MgCdSn2O6 [R3], -1% biaxial strain in the (0001) plane; PBE; theoretical bandgap energy 1.7 eV
Ag2CoSn [F-43m]; optB88-vdW; theoretical bandgap energy 0.0 eV
Ba2H3NO6 [P-62m], under uniaxial strain of +1% in the [0001] direction; PBE+D4; theoretical bandgap energy 2.7 eV
rutile-type FeF2; HSE06; theoretical bandgap energy 3.8 eV
Na5Cl4Br [I4/mmm]; PBEsol0; theoretical bandgap energy 6.6 eV
SnGeO2 [P4/nmm], (001)-plane biaxial strain: +1.5%; r2SCAN+rVV10; theoretical bandgap energy 1.1 eV
cubic CsPbF3 [Pm-3m], under uniaxial strain of -0.5% in the [001] direction; PBEsol; theoretical bandgap energy 2.5 eV
TiMo2SiC4 [P3m1], P3m1 atomic arrangement with 30% mixed pairs; MS2; theoretical bandgap energy 0.0 eV
PtCuAsS2 [Cmc21], +1.2% uniaxial strain along [010]; PBEsol; theoretical bandgap energy 0.0 eV
Hf3TiO8 [C222], -1% biaxial strain in the (001) plane; PBE; theoretical bandgap energy 3.0 eV
ScInYN3 [P-3m1], (0001)-plane biaxial strain: -0.75%; PW91; theoretical bandgap energy 0.5 eV
SiSSe [P3m1]; PBEsol; theoretical bandgap energy 0.5 eV
MoSSe, 2D slab; HSE06@PBE; theoretical bandgap energy 2.3 eV
Ga2TeSe [P-6m2], 3 GPa; GW (G0W0 from PBE) (remark: doubtful: the step to a band edge, which was taken from another method's bands, may not hold here); theoretical bandgap energy 0.6 eV [measured: GaTe0.5Se0.5 (alloy, monoclinic, C2/m): band gap = 1.8 eV (nanostructure, photoluminescence)]
alpha-cristobalite SiO2 [P4_12_12]; r2SCAN; theoretical bandgap energy 6.3 eV [measured: SiO2 (hexagonal, P3121): band gap = 8.9 eV (direct)]
ZrSi2O6 [C2], under uniaxial strain of +2% in the [100] direction; GLLB-SC; theoretical bandgap energy 8.8 eV